Calculated properties

[rigid-ion Morse (force field)] NiAs-type baria, biaxial ε∥ = -1%, (10-10) plane (remark: without LO-TO splitting): highest-frequency Γ mode without LO–TO splitting = 472 cm⁻¹ [observed: unstrained BaO (Fm-3m): highest zone-centre phonon = 146 cm⁻¹ (infrared TO mode)]